First-principles data

TiV$_{2}$CrN$_{4}$ (space group Imma), ordered, space group Imma, 62% unlike pairs
functional: r2SCAN
remark: doubtful: the run may have ended in a false, metastable or unconverged electronic or spin state
magnetic moment: 0.6 μB per atom

Hg$_{2}$PoTe (space group P4/mmm), uniaxial [110] strain of +3%, laterally clamped
functional: HSE06
DOS within ~0.2 eV of E$_{F}$: 0.487 states/eV per atom
average electron speed at the Fermi level: 7.568 10⁵ m/s
uniaxial stress (tension positive): 2.364 GPa

rock-salt InTe
functional: PBEsol
atomic volume: 29 Å3/atom
expt.: volume = 29.22 Å³/atom (diffraction)

Mn$_{4}$CuC$_{2}$As (space group P$\bar{6}$m2)
functional: PET-OMat-S (machine-learned potential)
remark: without LO-TO splitting
highest-frequency Γ mode without LO–TO splitting: 589 1/cm

V$_{3}$As$_{2}$ (space group P4/m), (110) in-plane biaxial strain of -4.5%
functional: r2SCAN
remark: doubtful
magnetic moment: 0.2 μB per atom

MnRu$_{2}$Ga (space group R$\bar{3}$m), (10$\bar{1}$0) in-plane biaxial strain of -1.5%
functional: HSE12s
theoretical band gap E$_{g}$: 0.0 eV

ScCrW$_{4}$ (space group Cm), under 3 GPa
functional: r2SCAN
first-shell Sc bond distance (max.): 3.228 Å
volumetric change: -1.253 %

Ti3VO8 (space group C222)
functional: PET-OMat-S (machine-learned potential)
lowest zone-center optical phonon frequency (negative if imaginary): -330.2 1/cm

C$_{7}$H$_{8}$N$_{4}$Te (space group P2$_{1}$)
functional: rVV10
remark: doubtful
directionally averaged hole effective mass (harmonic mean): 4.523 m_e

Sc$_{2}$In$_{3}$B$_{2}$N$_{7}$ (space group I4mm)
functional: r2SCAN
theoretical band gap E$_{g}$: 0.0 eV

SrCrO$_{4}$ (space group Pnma)
functional: PET-OMAD-S (machine-learned potential)
Γ-point frequency of the computational cell's topmost phonon branch: 997.4 1/cm

In$_{2}$SnSi$_{3}$O$_{11}$ (space group P1)
functional: mBJ
electron effective mass: 0.64 m_e

Ti$_{3}$Ta$_{2}$AlC$_{2}$ (space group P3m1), lattice parameters set to Zr$_{3}$Ta$_{2}$AlC$_{2}$ values
functional: PBEsol
elastic stiffness coefficient c$_{44}$: 5.62 GPa
highest spin moment of any atom: 0.520 μ_B

SrRhCoSnSi (space group Imm2)
functional: vdW-DF2
DOS within ~0.2 eV of E$_{F}$: 0.429 states/eV per atom

SbNO (space group I2$_{1}$2$_{1}$2$_{1}$)
functional: HSE06+BSE
energy of the lowest optically active exciton: 2.240 eV

LuScCu$_{2}$O$_{2}$Se$_{2}$ (space group P4mm), -4.5% strain applied along the [110] axis
functional: TASK
E$_{onset}$ (α = 10 μm⁻¹): 2.828 eV
reflectance R at λ = 589 nm: 22.80 %
n at 589 nm: 2.828
extinction coefficient k at 589 nm: 0.000
n at 193 nm: 2.888
extinction coefficient k at 193 nm: 1.310